Simulation summary

formula & space group & system & method & remark & result & observed \\
\hline
monoclinic Zr$_2$CoSi$_2$ & No. 12 & -2% uniaxial strain along [100] & GGA-PBEsol & - & cell volume per atom 15.5 Å^3/atom & - \\
chalcopyrite AgGaS2 & I-42d & - & rSCAN & - & cell volume per atom 21.6 Å^3/atom & volume 21.15 Å³/atom (diffraction) \\
monoclinic TaNb$_3$Pt & No. 8 & - & PET-OMat-S (machine-learned potential) & - & transverse sound velocity v$_t$ of the polycrystalline aggregate 2.178 km/s; θ$_D$^el 280.6 K & - \\
orthorhombic YCuSe$_2$ & No. 62 & - & GGA-PBEsol & - & E$_{form}$ -1.22 eV atom⁻¹ & - \\
cubic MgHf$_3$N$_4$ & No. 221 & - & AM05 & - & E$_{form}$ -1.71 eV atom⁻¹ & - \\
tetragonal TiAu$_2$ & No. 139 & - & r2SCAN+rVV10 & - & total magnetic moment per atom 0.17 Bohr magnetons per atom & - \\
cubic CrMn$_2$Ni & No. 225 & - & MEAM (force field) & - & shear modulus (VRH average) 34.60 GPa; VRH Young's modulus 96.80 GPa; c$_{11}$ 166.7 GPa; c$_{12}$ 156.3 GPa; c$_{44}$ 91.97 GPa; isotropic Poisson ratio (VRH) 0.399 & - \\
tetragonal ordered ZnSn$_{0.5}$Si$_{0.5}$As$_2$ & No. 121 & -0.8% biaxial strain in the (001) plane & HISS & - & calculated bandgap 1.14 eV & - \\
TaNbZnNi & P4mm & - & GGA-PBEsol & - & θ$_D$^el 269.2 K & - \\
InGaAl2N4 & Cm & - & vdW-DF-C09 & - & calculated minimum direct band gap 1.795 eV & - \\
monoclinic Li$_2$MgThTe$_4$ & No. 10 & - & GGA-PBEsol & doubtful & directional harmonic mean hole mass ⟨1/m$_h$*⟩⁻¹ 0.524 m0 & - \\
CaO & P63/mmc & +0.75% biaxial strain in the (0001) plane & r²SCAN & - & min. optical phonon freq. at Γ (imag. as negative) 179.4 cm^-1; mean high-frequency relative permittivity 3.586; directionally averaged long-wavelength refractive index 1.894; birefringence n$_∥$ − n$_⊥$ relative to the optic axis 0.026 & unstrained CaO (Fm-3m): electronic permittivity 3.4 (square of refractive index); unstrained CaO (cubic, Fm-3m): refractive index 1.838 (at 589 nm, 298 K) \\
cubic ZnPdNiIn & No. 216 & - & GGA-PBEsol & - & average DOS within approximately ±0.2 eV of the Fermi level 0.463 states/eV per atom; mean magnitude of the group velocity on the Fermi surface 7.527 10⁵ m/s; shear modulus (VRH average) 18.25 GPa; VRH Young's modulus 52.61 GPa; c$_{11}$ 150.6 GPa; c$_{12}$ 150.2 GPa & - \\
trigonal Ga$_2$NP & No. 156 & +2.4% biaxial strain in the (10-10) plane & r²SCAN & doubtful & electron-phonon resistivity at 300 K 37.7 μΩ·cm & - \\
tetragonal TiNbMo$_6$ & No. 123 & - & LDA (VWN) & - & calculated bandgap 0.00 eV & - \\
hexagonal Hf$_4$InB$_2$P & No. 187 & - & r²SCAN & - & cell volume per atom 17.6 Å^3/atom & - \\
cubic Ti$_2$NbZn & No. 225 & - & GGA-PBEsol & without LO-TO splitting & maximum zone-center phonon frequency (no LO-TO splitting) 236 cm^-1 & - \\
rhombohedral CoPdGe$_4$ & No. 166 & - & GGA-PBEsol & - & average DOS within approximately ±0.2 eV of the Fermi level 0.351 states/eV per atom & - \\
tetragonal Ag$_2$ZnPbTe$_4$ & No. 121 & at 4 GPa & HSE06 & - & average DOS within approximately ±0.2 eV of the Fermi level 0.071 states/eV per atom & - \\
2-MnP4 & P-1 & +2% biaxial strain in the (010) plane, other dimensions held & LDA & - & strain energy per atom 14.65 meV per atom; half-trace of the in-plane stress tensor (compression negative) 8.041 GPa & - \\
orthorhombic La$_2$Ni$_2$Ga & No. 71 & - & GGA-PBEsol & - & calculated bandgap 0.00 eV & - \\
AlGaTe2 & P4/mmm & - & GGA-PBEsol & doubtful & energy relative to the composition-weighted average of GaTe and AlTe in their Fm$\bar{3}$m forms -7.908 meV per atom & - \\
monoclinic BiSO$_3$F & No. 11 & - & GGA-PBEsol & - & a-axis length 4.553 Å; b 7.099 Å; lattice parameter c 6.504 Å; density 4.893 g/cm³; mean nearest-neighbor separation 1.769 Å; ∠(a, c) of the conventional cell 95.92 ° & - \\
fcc Ir & Fm-3m & -2.25% uniaxial strain along [111] & LDA & - & average DOS within approximately ±0.2 eV of the Fermi level 0.895 states/eV per atom; mean magnitude of the group velocity on the Fermi surface 8.016 10⁵ m/s; Drude plasma energy ħω_p averaged over directions 10.92 eV; ħω_p,ab 10.93 eV; c-axis Drude plasma frequency 10.88 eV; directionally averaged resistivity–mean free path product 3.639 10⁻¹⁶ Ω m² & Ir (Fm-3m): product of resistivity and mean free path 3.8 10⁻¹⁶ Ω m² (film, 295 K, by Fuchs' model, Fuchs-Sondheimer fit of resistivity against thickness) \\
cubic CuSnSb & No. 216 & - & HSE06 & - & cell volume per atom 23.3 Å^3/atom & - \\
RbK3Na2Sb2 & P3m1 & - & LC-ωPBE & - & calculated bandgap 4.92 eV & - \\
Hf2S & P63/mmc & +2.4% biaxial strain in the (10-10) plane, other dimensions held & HSE06 & - & calculated bandgap 0.00 eV & - \\
orthorhombic LaGaO3 & Pnma & +1.5% shear strain between [001] and [010] & DD-RSH-CAM & - & calculated minimum direct band gap 6.848 eV & unstrained LaGaO3 (Pnma): band gap 4.4 eV \\
NaAuF4 & I4/mcm & - & LDA & without LO-TO splitting & maximum zone-center phonon frequency (no LO-TO splitting) 585 cm^-1 & - \\
orthorhombic Zn$_3$TeS$_2$ & No. 24 & - & mTASK & - & calculated minimum direct band gap 2.509 eV & - \\
hexagonal VCrIr$_3$Fe$_3$ & No. 187 & - & r²SCAN & doubtful: two programs disagree under PBEsol & degree of spin polarisation around E$_F$ -48.24 %; largest on-site spin moment 3.012 μ_B & - \\
hexagonal FrMnCl$_3$ & No. 194 & - & r2SCAN+rVV10 & not the ground state; doubtful & directional harmonic mean hole mass ⟨1/m$_h$*⟩⁻¹ 1.760 m0 & - \\